Task: estimate the DFT-PBE result for LiIrSn4 (I4/mcm).
Answer: ΔEf -0.29 eV atom⁻¹

Q: What does VASP (PBEsol with hybrid band edges) give for a crystal of ZnO with lithium doping of 10^16.5 per cm³, thermally annealed at 950 °C following 950 °C growth at anion share 1 under hydrogen at 10^0 bar (remark: hydrogen from H2 or its compound with the anion, whichever gives it the lower chemical potential)?
A: The electronic chemical potential μe at T = 300 K is 0.467 eV, the acceptor transition level relative to the VBM is 0.400 eV, the log10 of the compensating charge density in e/cm³ is 16.31, the log₁₀(solubility/cm⁻³) is 20.49 and the solute supersaturation Δμ is -0.825 eV.

Task: estimate the a hybrid's calculation of manganese's light (HSE06 ΔSCF on r²SCAN+U's structure, scaled to measurement) result for Cd(OH)2·2H2O (C2/m).
Answer: Mn²⁺ emission energy 1.66 eV

Q: What does r²SCAN+rVV10 give for Na8SnO6 (R-3)?
A: The ρ_calc is 3.54 g/cc, the E_compound − E_competing phases is 51 meV per atom and the cohesive energy is 3.55 eV atom⁻¹.

Task: estimate the DFT-r2SCAN result for BaUSi2O8 (Cmcm).
Answer: ρ_calc 5.19 g/cc, E_compound − E_competing phases 6 meV per atom and cohesive energy 6.52 eV atom⁻¹

Q: What does DFT-PBEsol give for the Ge-on-GaInAs2 heterojunction with cation-first stacking and a strain of −1% in the GaInAs2?
A: The strain magnitude in the barrier is 2.46 %.

Task: estimate the ΔSCF with r²SCAN (spin-purified singlet) result for h-BN strained by (+0.7%, +0.7%) with C substituting for B at (0,0) and N at (0,0), O for N at (-1,0), and Be for B at (1,0).
Answer: ZPL position 3.221 eV

Q: What does HSE06+D3 give for Bi2Hg5Si4F36 (P-3m1)?
A: The volume per atom is 14.1 Å³/atom.

Task: estimate the VASP (PBEsol with hybrid band edges) result for beryllium-doped CuGaSe2 with a dopant concentration of 10^19.23 cm⁻³, grown at 490 °C with anion and copper shares of 1 and 1 respectively.
Answer: log10 hole carrier concentration (cm-3) 17.19, acceptor transition level relative to the VBM 0.0578 eV and solute supersaturation Δμ -0.139 eV

Q: What does VASP (PBEsol with hybrid band edges) give for a solid solution of 10 mol% CdTe in ZnTe, Li-doped at a level of 10^17.3 cm⁻³, after growth at 800 °C with anion share 1?
A: The log10 hole carrier concentration (cm-3) is 17.41, the log10 of the compensating charge density in e/cm³ is 15.63, the log₁₀(solubility/cm⁻³) is 20.73 and the solute supersaturation Δμ is -0.740 eV.

Q: What does derived from our DFT code (HSE06), and from the study of doping limits (r²SCAN, against HSE06's band edges) give for Ba2H3Br (P-3m1)?
A: The energy span from the hole-doping limit to the electron-doping limit is 1.39 eV.

Task: estimate the r²SCAN+rVV10 result for Rh3B2Bi (P-6m2).
Answer: magnetic moment 0.00 μB/atom

Q: What does DFT-r2SCAN give for the (11-21) surface of Mo5N6 (P63/mcm)?
A: The WF is 4.23 eV.

Q: What does HSE (33% exact exchange) defect and phase energies with PBEsol corrections in mass action give for GaAs grown at 600 °C (anion share 0.5) with Be at a doping level of 10^17.4 cm⁻³ (remark: in holes, at the solubility limit)?
A: The log10 doping limit (cm⁻³) is 19.53.

Q: What does r²SCAN+rVV10 give for TlZrTeSe (P3m1)?
A: The ΔEf is -0.94 eV atom⁻¹.

Task: estimate the vdW-DF3-opt2 result for monoclinic trilead bis(orthophosphate) (C2/c).
Answer: ΔEf -2.02 eV atom⁻¹
As measured, it has a formation enthalpy of -620.3 kcal/mol (single crystal, 298 K).